At the DD-r2SCANH with spin-orbit coupling level, Zn₄OS₃ (P4̄3m, #215) shows a calculated electronic band gap of 2.78 eV. According to HSE06 hybrid DFT, Al6C3N2 (R-3m) has a calculated electronic band gap of 2.45 eV. According to HSE06 hybrid DFT, PbAu₂F₈ (I422, #97) has a calculated electronic band gap of 3.65 eV. According to HSE06 hybrid DFT, kesterite-type Cu₂ZnGeS₄ has a calculated electronic band gap of 1.95 eV. In the lab, it shows a band gap of 2.11 eV (10 K, optical transmission). At the HSE06 hybrid DFT level, LiBiGe₃Te₅ (R3m, #160) shows a calculated electronic band gap of 1.19 eV. According to an optimally tuned hybrid, tetragonal KN₃ (I4/mcm, #140) has a calculated electronic band gap of 7.63 eV. At the HSE06 hybrid DFT level, Pb₂SbI (R3̄m, #166) shows a calculated electronic band gap of 0.16 eV. According to TASK, Ag2GaBS4 (I-4) has a calculated electronic band gap of 2.95 eV.